formula; symmetry; functional; remark; atomic volume [A^3/atom]; measured
cubic barium zirconate; -; r²SCAN; -; 14.9; volume = 14.73 Å³/atom (diffraction)
RuAl5; Pmmm; PET-OMAD-S (machine-learned potential); -; 14.9; -
Cu3As2O8; P-1; MACE-MPA-0 (machine-learned potential); not the ground state; 13.2; Cu3As2O8 (P21/c): volume = 11.37 Å³/atom (diffraction)
AuNi2In; F222; HSE06; -; 14.5; -